Simulation summary

Lu2SCl4 (space group C2/c, #15)
functional: HSE06
calculated band gap: 4.89 eV

Zn2GeSiAs4 (space group I-4, #82)
functional: r2SCAN
bulk modulus: 73 GPa

Gd6MoO12 (space group R-3, #148)
functional: r2SCAN
bulk modulus: 149 GPa

Ba3SrIn4O10 (space group P42/mmc, #131)
functional: r2SCAN
shear modulus G: 46 GPa
elastic modulus: 120 GPa

CaTa2O4(001) surface (space group Pbcm, #57)
functional: r2SCAN
surface energy γ: 1.22 J m⁻²

ErGeSe3 (space group R-3, #148)
functional: HSE06+D3
ΔE_f: -1.20 eV/atom

ScSbO4 (space group P21/c, #14)
functional: r2SCAN+rVV10
net magnetic moment μ: 0.00 μ_B/atom

B2SO6 (space group R32, #155)
functional: r2SCAN+rVV10
V/N: 11.2 Å³ per atom

TiB2 (space group P-3m1, #164)
functional: r2SCAN
V/N: 9.3 Å³ per atom
observed: TiB2 (P6/mmm): volume 8.59 Å³/atom (diffraction)

TaNb2C2HS (space group P-3m1)
functional: r2SCAN
net magnetic moment μ: 0.00 μ_B/atom

NaMo2(PO4)3 (space group C2)
functional: r2SCAN+U
volumetric mass density: 3.44 g/cm3
energy above the lowest-energy combination of other phases: -5 meV/atom

W13Re12Ga4 (space group I-43m), (111) surface
functional: r2SCAN
surface energy γ: 2.94 J m⁻²